Experimentally, MoO2 (monoclinic, P21/c) has a highest zone-centre phonon of 740 cm⁻¹ (film, Raman spectroscopy). We ran MACE-MPA-0 (machine-learned potential) on tetragonal molybdenum dioxide (remark: without LO-TO splitting) and found that its top optical phonon is 602 cm⁻¹.
As measured, Al0.8Ga0.2Sb (alloy, F-43m) has a band gap of 1.49 eV (300 K, cast ingot, p-type 8.6e17 to 2.8e18 cm-3, optical). When Al4GaSb5 (Imm2) (+0.75% biaxial strain in the (100) plane) is calculated with HSE06@PBE (remark: doubtful: the k-mesh, or the interpolation on it, may be too coarse), the calculated smallest direct gap is 1.691 eV.
When ZrS2 (P-3m1) is calculated with LDA, the volume is 20.9 Å³ per atom.
When ZrI4 (P-43m) (+1% biaxial strain in the (001) plane) is calculated with rev-vdW-DF2 (remark: doubtful), the mean electron mass is 1.84 electron masses.
When AgI4In (R-3m) is calculated with PBE+D3(BJ), the density is 6.044 g/cm³, the mean distance to the nearest neighbour is 3.013 Å, the lattice constant a is 4.218 Å, the lattice constant c is 78.14 Å and the mean distance from the Ag site to its 6 nearest neighbours is 2.951 Å.
We ran r²SCAN on Cd2MgSSe2 (I-4m2) and found that its bulk modulus is 54 GPa.
We ran GGA-PBEsol on Cu5Ni (P4/mmm) (+1% uniaxial strain along [100], other dimensions held) and found that its density of states within about 0.2 eV of the Fermi level is 0.469 states/eV per atom, its energy relative to the unstrained cell is 0.808 meV/atom and its uniaxial stress, positive in tension is 2.628 GPa.
We ran GGA-PBE on C6GeSi5 (P31m) and found that its lowest optical phonon at the zone centre (negative if imaginary) is 222.0 cm⁻¹, its mean electronic relative permittivity is 7.271, its long-wavelength refractive index (mean over directions) is 2.696 and its birefringence (extraordinary less ordinary index) is 0.064.
We ran r²SCAN on Pb2TiSnO6 (I4mm) (+1.6% biaxial strain in the (001) plane) and found that its lattice constant a is 5.767 Å, its lattice constant c is 7.988 Å, its density is 8.462 g/cm³, its mean distance to the nearest neighbour is 2.096 Å, its shortest distance from O to its first shell of neighbours is 1.880 Å and its longest distance from O to its first shell of neighbours is 2.084 Å.
We ran GGA-PBE on MoSi2-type Hf2Cu (I4/mmm) and found that its density of states within about 0.2 eV of the Fermi level is 0.505 states/eV per atom and its mean Fermi velocity is 3.774 10⁵ m/s.
We ran HSE06@PBE on C6Si5Sn (P3m1) (at 5 GPa) and found that its calculated smallest direct gap is 3.515 eV.
We ran PBE+D3(BJ) on AsO4P (Pnma) and found that its lowest optical phonon at the zone centre (negative if imaginary) is 40.21 cm⁻¹.
When HfZr2SiO8 (Amm2) (on the lattice of HfZr2GeO8) is calculated with r²SCAN, the calculated smallest direct gap is 4.128 eV.
We ran LDA (VWN) on AgZn (Fd-3m) and found that its density of states within about 0.2 eV of the Fermi level is 0.245 states/eV per atom and its mean Fermi velocity is 14.21 10⁵ m/s.
We ran GFN1-xTB (tight binding) on hcp copper (P63/mmc) (remark: without LO-TO splitting) and found that its top optical phonon is 145 cm⁻¹.
We ran GGA-PBE on Ni3Pd (Cmmm) (+0.5% uniaxial strain along [001]) and found that its longest distance from Ni to its first shell of neighbours is 2.633 Å and its mean transverse strain is -0.161 %.
When cubic calcium titanate is calculated with WC (remark: doubtful), the hole mass (harmonic mean over directions) is 1.285 m_e.
When PtSnTe4 (P2/m) (-3% biaxial strain in the (010) plane) is calculated with LDA, the volume is 25.9 Å³ per atom.
When FeTe2Zn (P-4m2) is calculated with GGA-PBEsol, the net moment is 0.00 μB per atom.
When In2NPSr4 (Amm2) is calculated with r2SCAN+D3(BJ), the calculated band gap is 0.00 eV.
We ran rev-vdW-DF2 on WC-type tantalum nitride (remark: without LO-TO splitting) and found that its top optical phonon is 549 cm⁻¹.
We ran GGA-PBEsol on Nb4OSb2 (P-6m2) and found that its volume is 18.3 Å³ per atom.
We ran LDA on CaMn2O12Si4 (C2) and found that its net moment is 0.42 μB per atom.
We ran PBE+U on Al12Gd2Pt (P4/nbm) and found that its energy of formation is -0.37 eV per atom.